Crystal, Space group, Case, lab value, Theory, Remark, Result
SiO2, I41/amd, -, "SiO2 (low-temperature quartz, P3121): formation enthalpy -911.5 kJ/mol (298 K)", r²SCAN, -, enthalpy of formation -2.8 eV/atom
CoGe2, C2/m, +2% biaxial strain in the (001) plane, "unstrained CoGe2 (phase not stated): band gap 0 eV (metallic, no gap)", HSE, -, calculated band gap 0.0 eV
strontium indium oxide (SrIn2O4), Ama2, -0.75% (001) biaxial strain, unstrained SrIn2O4 (Pnma): volume 13.10 Å³/atom (diffraction), GGA-PBEsol, -, mean atomic volume 17 Å^3/atom
MgAu2SiS4, I-42m, -, -, DD-r²SCANH, -, calculated band gap 1.6 eV
Ti8Al4CN3, P-3m1, -3% uniaxial strain along [1-100], -, GGA-PBEsol, -, "density of states within about 0.4 eV of the Fermi energy 0.430 states/eV per atom; E_strained − E_unstrained 11.15 meV per atom; uniaxial stress (+ tensile, − compressive) -9.385 GPa"
Ru5Ni2Ge4, P3m1, -, -, GGA-PBEsol, -, density of states within about 0.4 eV of the Fermi energy 0.773 states/eV per atom
Cr4Mg2CAs, P-3m1, -, -, HSE, -, magnetization M 1.9 Bohr magnetons per atom
Rh5Al3, Cmmm, "+2% biaxial strain in the (010) plane, other dimensions held", -, GGA-PBEsol, -, density of states within about 0.2 eV of the Fermi energy 0.694 states/eV per atom; E_strained − E_unstrained 15.98 meV per atom; mean in-plane normal stress in the tension-positive convention 8.997 GPa
PdCo3, P63/mmc, 120° spin structure, -, r²SCAN, -, calculated band gap 0.0 eV
C2Cl3N, P21/c, at 1.5 GPa, -, r²SCAN+D3(BJ)+SOC, -, CBM effective mass 1.23 m0
dimercury diiodide (HgI), I4/mmm, "(001) plane strained biaxially by -3%, remaining dimensions unchanged", "HgI (I4/mmm): band gap 2.37 eV (at 300 K, by optical absorption, on a single crystal)", evGW0@r²SCAN, -, calculated band gap 2.7 eV
Ni2GeSi, P21/m, -, -, r²SCAN, -, mean atomic volume 13 Å^3/atom
VGaS2, R-3m, -, -, AM05, -, density of states within about 0.2 eV of the Fermi energy 0.507 states/eV per atom; Fermi-surface average of v_F 4.311 10⁵ m/s
Ba2OTe, P4/nmm, -, -, optB86b-vdW, -, strong-absorption onset (α = 10 μm⁻¹) 2.819 eV; R(589 nm) 21.81 %; n(589 nm) 2.749; k at 589 nm 0.100; n(193 nm) 1.653; k at 193 nm 1.935
CoWS2Se2, P-3m1, -, -, r²SCAN+rVV10, -, density of states within about 0.2 eV of the Fermi energy 0.679 states/eV per atom
LaBiS, P4/nmm, -1.6% (001) biaxial strain, -, r²SCAN, -, a-axis length 4.229 Å; unit-cell parameter c 9.204 Å; ρ 7.667 g cm⁻³; mean NN distance 2.927 Å; shortest Bi nearest-neighbour distance 2.990 Å; maximum distance from Bi to its first-shell neighbors 2.990 Å
YCo2Sb2, I4/mmm, -, -, r²SCAN, -, mean atomic volume 19 Å^3/atom
Sc2Ti2CrAl3, I-4m2, -, -, PET-OMat-S (machine-learned potential), -, mean atomic volume 17 Å^3/atom
Ti2MnSe3S3, Cm, -, -, PBEsol+DMFT, -, maximum long-time d-shell magnetic moment in the paramagnetic phase 3.313 Bohr magnetons; maximum equal-time d-shell moment 3.533 Bohr magnetons
Ni7Mg, Fm-3m, +0.5% (001) biaxial strain, -, GGA-PBEsol, -, E_strained − E_unstrained 0.340 meV per atom; mean in-plane normal stress in the tension-positive convention 1.049 GPa
ZrSnSSe3, Cm, -0.8% biaxial strain in the (100) plane, -, r²SCAN+D3(BJ)-ATM, -, mean atomic volume 26 Å^3/atom
Pd8CuAgIn6, I4/mmm, -, -, SevenNet-l3i5 (machine-learned potential), -, c11 158.7 GPa; c12 83.25 GPa; c13 113.6 GPa; c33 152.1 GPa; c44 26.78 GPa
PdCu4Mg3Zn, Fmm2, -, -, HSE, -, density of states within about 0.2 eV of the Fermi energy 0.254 states/eV per atom
PO2, Im-3, -, -, TASK, -, strong-absorption onset (α = 10 μm⁻¹) 5.063 eV; R(589 nm) 8.023 %; n(589 nm) 1.790; k at 589 nm 0.000; n(193 nm) 1.590; k at 193 nm 0.791
C6N12O16, P21/c, P = 3 GPa, -, HSE06+D3, -, calculated band gap 4.0 eV
Ru2V2CN3, Cmmm, -, -, r²SCAN, -, ρ 7.933 g cm⁻³; mean NN distance 2.068 Å; a-axis length 6.016 Å; b 8.320 Å; unit-cell parameter c 2.995 Å; average nearest-neighbor distance at the 6-coordinate Ru site 2.109 Å
C8H7BrO2, P-1, P = 6 GPa, -, PET-OMat-S+D3(BJ) (machine-learned potential), without LO-TO splitting, highest phonon wavenumber at q = 0 (without LO–TO splitting) 3200 1/cm
krypton (Kr), Fm-3m, -, -, HSE06+D3, -, VRH Poisson's ratio 0.272
BaAu2Si, P63/mmc, -, -, LDA, doubtful: it includes the strain energy of another functional's geometry, enthalpy of formation -0.5 eV/atom
Sc4TiTe3, Pm-3m, -, -, HSE, doubtful, maximum site-projected spin moment 1.515 Bohr magnetons
platinum (Pt), -, -, volume 15.08 Å³/atom (diffraction), vdW-DF-cx, -, mean atomic volume 15 Å^3/atom
Mo3VSe4Te4, Pm, uniaxial [010] strain of -4.5%, -, rev-vdW-DF2, -, "density of states within about 0.4 eV of the Fermi energy 0.409 states/eV per atom; E_strained − E_unstrained 17.32 meV per atom; uniaxial stress (+ tensile, − compressive) -5.528 GPa"